## AuCuAl (P3m1), pressurized to 9 GPa
rev-vdW-DF2 results
cell volume per atom: 14 A^3/atom

## KAg₂SbTe₄ (I4̄2m)
PET-OMAD-S (machine-learned potential) results
remark: doubtful: it relaxed to a cell whose proportions differ from the given one's by over 8%
cell volume per atom: 34 A^3/atom

## TiNbB₄ (P6/mmm)
PET-OMAD-S (machine-learned potential) results
cell volume per atom: 9 A^3/atom

## Ga₂S₃ (gallium sesquisulfide) (R3̄c)
DFT-PBE results
cell volume per atom: 19 A^3/atom
experimental value: Ga2S3 (Cc): volume = 21.34 Å³/atom (294 K, diffraction)

## Ge3Sn (P-4m2)
DFT-PBE results
cell volume per atom: 27 A^3/atom

## TaAs (tantalum arsenide) (I4₁md)
r2SCAN+SOC results
cell volume per atom: 17 A^3/atom

## Ba₂ZnO₃ (C2/c)
DFT-PBE results
cell volume per atom: 18 A^3/atom
experimental value: volume = 17.36 Å³/atom (diffraction)

## SnGeO4 (Cmmm), -3% biaxial strain in the (010) plane
DFT-PBE results
cell volume per atom: 11 A^3/atom